InGa4As3Sb2 [Imm2] was studied in MACE-MPA-0 (machine-learned potential), where its Debye temperature (elastic) equals 242.6 K.

Within r2SCAN meta-GGA, eta-AuSn4 [Ccce] (-1% biaxial strain in the (001) plane) is found to have a volume of 25.2 Å³ per atom. In the lab, unstrained AuSn4 (Aea2) shows a volume of 24.84 Å³/atom (diffraction).

HfSn2Te6 [C2/m] (under uniaxial strain of -1% in the [001] direction) was studied in rev-vdW-DF2, where its volume equals 31.1 Å³ per atom.

Within r2SCAN meta-GGA, Mn2Ru5RhGa4 [Cm] (+1% biaxial strain parallel to (010)) (remark: not the ground state) is found to have a DOS near EF (about ±0.4 eV) of 0.587 states/eV per atom, a spin polarisation of the electronic states near the Fermi level of 33.99 %, a largest single-site spin moment (m_max) of 3.478 μ_B, an E_strained − E_unstrained of 2.882 meV atom⁻¹ and a mean biaxial stress (tension positive) of 3.390 GPa.

Sc6RuSe2 [P-62m] was studied in v2-sregTM, where its DOS near EF (about ±0.2 eV) equals 0.983 states/eV per atom.

Within GGA-PBEsol, Mg3WN4 [C2/m] is found to have a hole effective mass mh* harmonically averaged over directions of 0.723 m_e.

Within GGA-PBEsol, Mo4AlGeC2 [P-6m2] (on the lattice of Nb4AlGeC2) is found to have a DOS near EF (about ±0.2 eV) of 0.606 states/eV per atom, a modulus of rigidity (Hill average) of 79.39 GPa, a modulus of elasticity (Hill average) of 200.8 GPa, a c11 of 243.9 GPa, a c12 of 76.79 GPa and a c13 of 97.92 GPa.

Within HSE12, Ag2CdSnSe3Te [Cm] is found to have a calculated band-gap energy of 0.99 eV.